Simulation summary

Task: estimate the r²SCAN result for antifluorite Na<sub>2</sub>Se (-2% biaxial strain parallel to (110)).
Answer: calculated minimum direct band gap 2.693 eV

Q: What does HSE06@PBE give for BInN<sub>2</sub> (P-4m2)?
A: The calculated minimum direct band gap is 1.961 eV.

When unstrained Si (Fd-3m) is measured, the smallest direct gap is 3.3 eV (approximate direct optical transition threshold).
Task: estimate the GW (G0W0@PBE) result for lonsdaleite Si (uniaxially strained by +1.5% along [11-20]).
Answer: calculated minimum direct band gap 1.452 eV

Task: estimate the GW (G0W0@PBE) result for ordered Si<sub>0.5</sub>Ge<sub>0.5</sub> (P3m1).
Answer: calculated minimum direct band gap 1.463 eV

In experiments on LuO4P (I41/amd), the band gap is 8.3 eV.
Task: estimate the GGA-PBEsol result for zircon-type LuO<sub>4</sub>P.
Answer: calculated minimum direct band gap 5.931 eV

As measured, unstrained ZnSe (wurtzite, P63mc) has a band gap of 2.83 eV (300 K, direct).
Q: What does GW (G0W0@PBE) give for ZnSe (F-43m) (on the lattice of ZnS)?
A: The calculated minimum direct band gap is 3.158 eV.

Task: estimate the WC result for ScGaN2 (R-3m) (+1% biaxial strain in the (0001) plane).
Answer: calculated minimum direct band gap 2.755 eV

When unstrained PbS (rocksalt, Fm-3m) is measured, the smallest direct gap is 0.41 eV (300 K).
Q: What does GW (G0W0@PBE) give for galena (PbS) (Fm-3m) (+1.2% biaxial strain parallel to (001))?
A: The calculated minimum direct band gap is 0.829 eV.

When unstrained ClNa (Fm-3m) is measured, the band gap is 8.5 eV.
Task: estimate the GW (G0W0@PBE) result for B1 ClNa (-1.5% biaxial strain parallel to (001)).
Answer: calculated minimum direct band gap 8.164 eV

Task: estimate the GW (G0W0@PBE) result for Al<sub>2</sub>InN<sub>3</sub> (P-3m1).
Answer: calculated minimum direct band gap 3.987 eV

Experimentally, La2O3 (C-form, Ia-3) has an optical gap of 5.6 eV (film, onset of strong absorption, UV absorption edge).
Q: What does PBE0@PBE give for hexagonal La<sub>2</sub>O<sub>3</sub> (uniaxial strain ∥ [0001]: -3.6%, transverse dimensions constant)?
A: The calculated minimum direct band gap is 6.519 eV.

Task: estimate the GGA-PBE result for ordered Mg<sub>0.75</sub>Zn<sub>0.25</sub>O (I4/mmm) (+2.4% biaxial strain parallel to (001)).
Answer: calculated minimum direct band gap 3.196 eV

Task: estimate the GW (G0W0@PBE) result for Se<sub>2</sub>TlY (I4/mcm).
Answer: calculated minimum direct band gap 2.119 eV

Experiment gives Mg0.5Zn0.5O (alloy, P63mc) a band gap of 4.5 eV (film).
Task: estimate the HSE06@PBE result for ordered Mg<sub>0.5</sub>Zn<sub>0.5</sub>O (P-6m2) (-2% biaxial strain parallel to (0001)).
Answer: calculated minimum direct band gap 3.900 eV

When unstrained C (diamond, Fd-3m) is measured, the smallest direct gap is 7.2 eV (298 K).
Task: estimate the GW (G0W0@PBE) result for cubic diamond (C) (+1.6% biaxial strain in (001), no Poisson relaxation).
Answer: calculated minimum direct band gap 6.986 eV

Task: estimate the GW (G0W0@PBE) result for AlBN2 (R3m) (-2% biaxial strain in the (11-20) plane).
Answer: calculated minimum direct band gap 5.499 eV

When In0.5Al0.5P (alloy, F-43m) is measured, the smallest direct gap is 2.61 eV (film, 6e+17 carriers per cm³, p-type cladding layer in laser structure, photoreflectance).
Task: estimate the GW (G0W0@PBE) result for ordered In<sub>0.5</sub>Al<sub>0.5</sub>P (P3m1) (-1.6% biaxial strain parallel to (0001)).
Answer: calculated minimum direct band gap 2.333 eV

Task: estimate the HSE result for ordered Al<sub>0.5</sub>Ga<sub>0.5</sub>N (R-3m).
Answer: calculated minimum direct band gap 4.258 eV

Experiment gives unstrained AlP (F-43m) a smallest direct gap of 3.6 eV (298 K).
Q: What does B3LYP give for zincblende AlP (F-43m) (+2% biaxial strain parallel to (001))?
A: The calculated minimum direct band gap is 4.482 eV.

Experiment gives SrCl2 (Fm-3m) a band gap of 7.5 eV.
Task: estimate the GGA-PBEsol result for fluorite-type SrCl2 (Fm-3m).
Answer: calculated minimum direct band gap 5.342 eV

Experimentally, CaSe (Fm-3m) has a smallest direct gap of 4.9 eV (at an unstated temperature).
Q: What does GLLB-SC give for rocksalt CaSe?
A: The calculated minimum direct band gap is 4.881 eV.

Q: What does GW (G0W0@PBE) give for rocksalt MgS?
A: The calculated minimum direct band gap is 5.264 eV.

Experimentally, Se2Sn (P-3m1) has a smallest direct gap of 1.62 eV (CdI2 type (C6), direct transition, optical absorption).
Q: What does GW (G0W0@PBE) give for 1T-Se<sub>2</sub>Sn?
A: The calculated minimum direct band gap is 1.244 eV.

Q: What does SCAN give for Ca<sub>2</sub>IP (R-3m)?
A: The calculated minimum direct band gap is 2.179 eV.

Task: estimate the GGA-PBEsol result for InNaSe<sub>2</sub> (R-3m).
Answer: calculated minimum direct band gap 1.225 eV

As measured, unstrained Mg2Si (antifluorite, Fm-3m) has a smallest direct gap of 2.27 eV (E0 transition at k = 0, tentative assignment, electroreflectance).
Task: estimate the HSE03 result for Mg<sub>2</sub>Si (Fm-3m) (uniaxially strained by -1.2% along [111]).
Answer: calculated minimum direct band gap 2.390 eV

In experiments on Li3Sb (Fm-3m), the smallest direct gap is 3.1 eV (film, optical).
Q: What does GLLB-SC give for Li3Sb (Fm-3m) (+5.4% shear strain between [001] and [110])?
A: The calculated minimum direct band gap is 2.922 eV.

Experimentally, BN (hexagonal (layered), P63/mmc) has a smallest direct gap of 6.42 eV (film, 300 K, photocurrent excitation spectroscopy).
Q: What does GGA-PBE give for BN (F-43m) (+0.5% biaxial strain parallel to (111))?
A: The calculated minimum direct band gap is 8.629 eV.

Task: estimate the LDA result for IPSr<sub>2</sub> (R-3m).
Answer: calculated minimum direct band gap 1.399 eV

Task: estimate the HSE result for LiS<sub>2</sub>Sc (R-3m) (at p = 8 GPa).
Answer: calculated minimum direct band gap 3.566 eV

Measurements on SZn (sphalerite, F-43m) at ambient pressure find a band gap of 3.6 eV.
Task: estimate the GW (G0W0@PBE) result for zincblende SZn (F-43m) (at p = 1.5 GPa).
Answer: calculated minimum direct band gap 3.454 eV

In experiments on CdTe (F-43m), the band gap is 1.4 eV (p-type electrode).
Q: What does HSE give for zincblende CdTe (F-43m) (at p = 4 GPa)?
A: The calculated minimum direct band gap is 1.847 eV.